First-principles data

DFT (r2SCAN) gives LuF3 (space group Pm-3m) a cell volume per atom of 19.4 Å³ per atom.
r2SCAN+U gives VO (space group Cmcm) a cell volume per atom of 10.0 Å³ per atom. In experiments on VO (Fm-3m), the volume is 8.74 Å³/atom (diffraction).
DFT (r2SCAN) gives W4MoC5 (space group P-6m2) a cell volume per atom of 10.4 Å³ per atom.
DFT-PBE predicts that Mn2O3Br (space group R-3m) has a cell volume per atom of 13.6 Å³ per atom.
DFT (r2SCAN) gives PdPt2B2 (space group P6_3/mmc) a cell volume per atom of 12.3 Å³ per atom.
r2SCANh predicts that BaSbO3 (space group Fm-3m) has a cell volume per atom of 15.2 Å³ per atom.
DFT (r2SCAN) gives NaHgAuO2 (space group Cc) a cell volume per atom of 16.9 Å³ per atom.
r2SCAN+rVV10 predicts that KBa2Br5 (space group I4/mcm) has a cell volume per atom of 34.2 Å³ per atom.
DFT (r2SCAN) predicts that CaAlBO4 (space group I-4) has a cell volume per atom of 11.0 Å³ per atom. As measured, CaAlBO4 (Ccc2) has a volume of 12.89 Å³/atom (diffraction).
r2SCAN+rVV10 gives LiSi (space group P-43m) a cell volume per atom of 18.6 Å³ per atom. Measurements on LiSi (I41/a) find a volume of 15.70 Å³/atom (293 K, diffraction).
DFT (r2SCAN) predicts that EuSiN2 (space group P21/c) has a cell volume per atom of 13.5 Å³ per atom.
DFT-PBE gives vacancy-ordered double perovskite Cs2HfI6 a cell volume per atom of 48.1 Å³ per atom. In experiments on it, the volume is 43.46 Å³/atom (diffraction).
DFT (r2SCAN) predicts that BaYCuSe3 (space group Cmcm) has a cell volume per atom of 25.9 Å³ per atom.
r2SCAN+rVV10 predicts that NiGeI (space group P4/nmm) has a cell volume per atom of 21.5 Å³ per atom.
DFT (r2SCAN) predicts that RuBe2 (space group P-62m) (no spin) has a cell volume per atom of 9.5 Å³ per atom.
hybrid DFT (HSE06) gives MnCN2 (space group P6_3/mmc) a cell volume per atom of 11.6 Å³ per atom.
DFT (r2SCAN) predicts that BaCuSb (space group P6_3/mmc) has a cell volume per atom of 29.2 Å³ per atom.
r2SCAN+rVV10 predicts that K3NiO3 (space group C2/m) has a cell volume per atom of 17.0 Å³ per atom.
DFT (r2SCAN) gives Ca2AcP2 (space group I4/mmm) a cell volume per atom of 27.9 Å³ per atom.
r2SCANh predicts that kyawthuite (BiSbO4) (space group C2/c) has a cell volume per atom of 13.0 Å³ per atom. Measurements on BiSbO4 (C2/c) find a volume of 12.86 Å³/atom (293 K, diffraction).
DFT-PBEsol gives full-Heusler HfMnRh2 a cell volume per atom of 15.2 Å³ per atom.
r2SCAN+rVV10 predicts that Cs4I3F (space group I-4m2) has a cell volume per atom of 43.5 Å³ per atom.
DFT (r2SCAN) gives CeTh3O8 (space group I4/mmm) a cell volume per atom of 14.3 Å³ per atom.
DFT (r2SCAN) gives BaCdS2 (space group Pnma) a cell volume per atom of 27.3 Å³ per atom. When it is measured, the volume is 26.38 Å³/atom (diffraction).